Measurements on MoSi2 (I4/mmm) find a volume of 13.42 Å³/atom (diffraction). GGA-PBEsol gives β-MoSi2 [P6222] a cell volume per atom of 13.2 Å^3/atom. rev-vdW-DF2 gives FeSe [P4/nmm] (-1.5% uniaxial strain along [110]) (remark: doubtful; without LO-TO splitting) a highest phonon wavenumber at q = 0 (without LO–TO splitting) of 345 cm^-1. GGA-PBEsol gives MnPd2Ni [Pmm2] a net spin moment of 1.16 μ_B/atom. Experimentally, unstrained Tl2SnSe3 (Pnma) has a band gap of 1.3 eV. LDA gives Tl2SnSe3 [P-1] (keeping the K2SnSe3 lattice) a computed band gap of 0.85 eV. PET-OMAD-S+D3(BJ) (machine-learned potential) gives In4SeS3 [Pm] a cell volume per atom of 22.1 Å^3/atom. MACE-MPA-0 (machine-learned potential) gives W2MoSi6 [C222] (-1.5% strain applied along the [001] axis) a ΔE vs. the undeformed cell of 3.921 meV atom⁻¹ and a uniaxial stress (tension positive) of -6.327 GPa. GGA-PBE predicts that Ag2Sc2TeSe3 [Fmm2] has a computed band gap of 1.35 eV. GGA-PBEsol gives MnVN2Br2 [P-6m2] a density of states within about 0.2 eV of the Fermi energy of 0.454 states/eV per atom, a spin polarization near EF of 39.39 % and a largest local spin magnetic moment μ_spin of 4.324 μ_B. WC gives LiNiAl2 [Fm-3m] (at 8 GPa) a minimum optical phonon frequency ω_min at the Γ point (imaginary modes negative) of 249.9 cm^-1. PET-OMAD-S (machine-learned potential) predicts that SnSi3O8 [C2/m] (at 6 GPa) has a cell volume per atom of 8.6 Å^3/atom. GGA-PBEsol predicts that ScCu2GaO4 [C2/m] has a cell volume per atom of 11.8 Å^3/atom. optB88-vdW gives W3ZrS4Se4 [P-6m2] (-1.2% biaxial strain in the (0001) plane) a density of states within about 0.4 eV of the Fermi energy of 0.244 states/eV per atom, a ΔE vs. the undeformed cell of 3.432 meV atom⁻¹ and a mean biaxial stress (tension positive) of -2.272 GPa. MACE-MPA-0 (machine-learned potential) gives CsCuI3 [C222_1] a cell volume per atom of 42.3 Å^3/atom. r²SCAN predicts that TiTaVSi6 [P2] (+2% biaxial strain in the (100) plane) has a cell volume per atom of 14.1 Å^3/atom. r²SCAN predicts that SrInVO4 [I4mm] has a heat of formation of -2.34 eV per atom. GGA-PBE gives InGaN2 [P3m1] a heat of formation of -0.09 eV per atom.